| crystal | symmetry | system | method | remark | result | experimental value |
|---|---|---|---|---|---|---|
| behierite (TaBO4) | - | - | DFT-r2SCAN | - | volume 8.8 Å³/atom | volume = 8.82 Å³/atom (diffraction) |
| Be4IBrF6 | C2, No. 5 | - | DFT-r2SCAN | - | magnetic moment 0.00 μB/atom | - |
| Zr2SnO5 | P21/c | - | DFT-r2SCAN | - | formation energy -3.13 eV/atom | - |
| NiAs-type BiNi | P6_3/mmc, No. 194 | - | DFT-r2SCAN | - | volume 19.2 Å³/atom | - |
| calcium aluminum silicide CaAl2Si2 | P-3m1, No. 164 | - | DFT-PBEsol | - | computed band gap 0.00 eV | band gap = 0 eV (CaAl2Si2 type, a metal, no gap) |
| intermetallic Rh3Sn | I4/mmm, No. 139 | - | DFT-r2SCAN | - | volume 15.1 Å³/atom | - |
| sodium bismuth hydride Na4BiH | P-6, No. 174 | - | r2SCAN with spin-orbit coupling | - | inversion energy by r2SCAN (negative if inverted) 0.83 eV | - |
| intermetallic ScZr | Pm-3m, No. 221 | - | DFT-r2SCAN | - | density 4.78 g/cm³; cohesive energy 4.67 eV/atom; states at Fermi level 2.242 per eV per atom | - |
| strontium dysprosium niobium oxide Sr2DyNbO6 | P2_1/c, No. 14 | - | DFT-r2SCAN | - | electronic permittivity 4.25; lowest optical vibration at Γ 85 cm⁻¹; highest vibration at Γ, with the longitudinal shift 785 cm⁻¹; mean frequency of the polar vibrations 159 cm⁻¹ | - |
| ICl | Cmcm, No. 63 | - | r2SCAN+rVV10 | - | volume 33.7 Å³/atom | ICl (P21/c): volume = 35.72 Å³/atom (diffraction) |
| intermetallic LaPt3 | Pm-3m, No. 221 | - | DFT-r2SCAN | - | formation energy -0.88 eV/atom | - |
| sodium zinc titanium selenide Na2ZnTiSe4 | I-4, No. 82 | - | r2SCAN+rVV10 | - | density 3.66 g/cm³; energy above competing phases 90 meV/atom; cohesive energy 3.59 eV/atom | - |
| Sn4In3P3S4 | P1, No. 1 | - | DFT-r2SCAN | - | electronic permittivity 11.83 | - |
| intermetallic Dy2Pt4Ga3 | R-3m, No. 166 | - | DFT-r2SCAN | - | volume 19.4 Å³/atom | - |
| intermetallic Pa7Fe | Cmcm, No. 63 | - | DFT-PBEsol | - | volume 22.2 Å³/atom | - |
| niobium selenide NbSe | P-6m2, No. 187 | - | DFT-PBEsol | - | volume 17.3 Å³/atom | - |
| CrAgGeS4 | P2/m, No. 10 | - | DFT-r2SCAN | - | volume 20.9 Å³/atom | - |
| cesium strontium vanadium oxide Cs2SrV2O7 | R-3m, No. 166 | - | DFT-r2SCAN | - | electron effective mass 4.52 m_e | - |
| NaSCN | Pca21 | - | DFT-PBEsol | - | computed band gap 4.35 eV | - |
| Pb2PoSe | R-3m, No. 166 | - | DFT-HSE06 | - | computed least direct gap 0.68 eV | - |
| Cs3H2F | P4/mmm, No. 123 | - | r2SCAN+rVV10 | - | volume 25.2 Å³/atom | - |
| Cs2TlAgCl6 | Fm-3m | - | r2SCAN+rVV10 | - | magnetic moment 0.00 μB/atom | - |
| AgNO3·H2O | C2, No. 5 | - | DFT-r2SCAN | - | volume 11.1 Å³/atom | - |
| ordered Na0.5Li2.5Sn2 | R3m, No. 160 | - | r2SCAN, for the best-conducting or the mean polarisation | above a zero of ε1 at 0.32 eV that is too damped to count | energy of the lowest plasmon for the best-conducting or the mean polarisation 12.07 eV | - |
| Ag6BiO8 | Fm-3m | - | DFT-r2SCAN | - | volume 16.9 Å³/atom | - |
| intermetallic KAlSn | P4/nmm, No. 129 | pair: Al Sn | PET-MAD, in a cluster expansion on structures that the potential relaxed and DFT didn't | or higher | temperature of full disorder by a learned potential's cluster expansion 4000 K | - |
| ZrC | Fm-3m | - | a learned potential, at 300 K with vibrations, on a structure that the potential relaxed and DFT didn't | - | volume at 300 K with vibrations by a learned potential 12.94 Å³ per atom | volume = 12.98 Å³/atom (298 K, diffraction) |
| NbSeS | Cm, No. 8 | wavelength: 550, thickness: 200 | r2SCAN, for the best-conducting or the mean polarisation | above a zero of ε1 at 2.58 eV that is too damped to count | energy of the lowest plasmon for the best-conducting or the mean polarisation 21.04 eV | - |
| rhenium osmium nitride Re3Os4N | P-6m2, No. 187 | - | DFT-r2SCAN | - | formation energy -0.04 eV/atom | - |
| intermetallic Th2Tc3Al | P6_3/mmc, No. 194 | - | DFT-r2SCAN | - | density 11.13 g/cm³; energy above competing phases 54 meV/atom; cohesive energy 5.98 eV/atom; states at Fermi level 1.01 per eV per atom | - |
| intermetallic LaIr3Al2 | P6/mmm, No. 191 | - | PBEsol, harmonic | - | lowest optical phonon at Γ (negative if imaginary) by PBEsol 29 cm⁻¹; highest phonon at Γ without the LO shift by PBEsol 420 cm⁻¹; lowest phonon among the waves that double the cell (negative if imaginary) by PBEsol -15 cm⁻¹; most imaginary phonon (negative, or 0 if there is none) by PBEsol -15 cm⁻¹; top of the phonon spectrum by PBEsol 430 cm⁻¹ | - |
| LiCuAl | Pnma | wavelength: 633, thickness: 10 | DFT-r2SCAN | - | chroma C* 7; share of sunlight that a flat surface absorbs 31 %; transmittance of daylight through a film 10 nm thick 28 %; width of the hyperbolic range of photon energy 0.00 eV; contrast of the reflectance between polarisations at 633 nm 16 points; mean absorption of a small sphere in water from 400 to 700 nm 16.0 μm² per μm³ | - |